1. Mn3Zn2N (space group P4132): r²SCAN cell volume per atom 11.9 Å³/atom
2. Cs16Li16Co7O31BF (space group P1): r2SCAN+U cell volume per atom 16.6 Å³/atom
3. SrZn5 (space group P6/mmm): r²SCAN cell volume per atom 18.2 Å³/atom; vs experiment: SrZn5 (Pnma): volume = 19.59 Å³/atom (diffraction)
4. Ni2CoW (space group I4/mmm): r²SCAN cell volume per atom 11.6 Å³/atom
5. Ga6Cu6Ta (space group Immm): GGA-PBEsol cell volume per atom 13.4 Å³/atom
6. InNb8Na (space group Pmma): r2SCAN+rVV10 cell volume per atom 19.4 Å³/atom
7. GaK3As2 (space group Ibam): HSE06+D3 cell volume per atom 29.1 Å³/atom
8. Cu49Ni2Ge6 (space group Cm): r²SCAN cell volume per atom 11.8 Å³/atom
9. ThY2SiON4 (space group I4/mcm): r²SCAN cell volume per atom 12.4 Å³/atom
10. AlZnPS (space group R3m): HSE06+D3 cell volume per atom 19.5 Å³/atom
11. Gd2O3 (space group R-3m): r²SCAN cell volume per atom 14.2 Å³/atom; vs experiment: Gd2O3 (Ia-3): volume = 15.70 Å³/atom (diffraction)
12. In2Cu3 (space group P-3m1): r²SCAN cell volume per atom 16.6 Å³/atom
13. V2HgO6 (space group C2/m): r2SCAN+D4 cell volume per atom 12.2 Å³/atom; vs experiment: V2HgO6 (Pbca): volume = 11.81 Å³/atom (diffraction)
14. AlSF7 (space group P-1): r2SCAN+rVV10 cell volume per atom 13.1 Å³/atom
15. SnPd (space group P63/mmc): r²SCAN cell volume per atom 20.1 Å³/atom; vs experiment: SnPd (Pnma): volume = 18.74 Å³/atom (diffraction)
16. Ac2ZnO4 (space group P42/ncm): HSE cell volume per atom 15.0 Å³/atom
17. RhBi (space group Cmcm): GGA-PBEsol cell volume per atom 19.6 Å³/atom; vs experiment: RhBi (P63/mmc): volume = 20.55 Å³/atom (diffraction)
18. Ag47TlS24 (space group Amm2): r2SCANh cell volume per atom 20.6 Å³/atom
19. ScHgB (space group R-3m): r²SCAN cell volume per atom 16.0 Å³/atom
20. Zr3Pd5In (space group P4/nmm): r²SCAN cell volume per atom 17.9 Å³/atom
21. Lu2Si2O7 (space group P43212): r²SCAN cell volume per atom 11.7 Å³/atom; vs experiment: volume = 11.70 Å³/atom (293 K, diffraction)
22. galena (PbS): r2SCAN+rVV10 cell volume per atom 26.3 Å³/atom; vs experiment: volume = 25.86 Å³/atom (120 K, diffraction)
23. Al2Sr2Ge3 (space group C2/m): r²SCAN cell volume per atom 25.1 Å³/atom
24. WFeNaK3O8 (space group P3m1): r2SCAN+U cell volume per atom 16.4 Å³/atom
25. W4Mg2CuBiO16 (space group P2/c): HSE cell volume per atom 12.1 Å³/atom
26. Cu6Ni2Tb3CsSi6As2 (space group P-4m2): r²SCAN cell volume per atom 17.4 Å³/atom
27. Sn3ScCa4 (space group I4/mcm): r²SCAN cell volume per atom 29.2 Å³/atom
28. Li3NbSe4 (space group Pna21): HSEsol cell volume per atom 24.1 Å³/atom
29. Na2Ge2O3 (space group I213): PBE0 cell volume per atom 14.8 Å³/atom
30. TiRuOsAl (space group F-43m): r²SCAN cell volume per atom 14.0 Å³/atom
31. Ta2Hf6BaSb4S24 (space group P1): r²SCAN cell volume per atom 25.7 Å³/atom
32. Pt4Ni7Te (space group I4/mmm): r²SCAN cell volume per atom 14.4 Å³/atom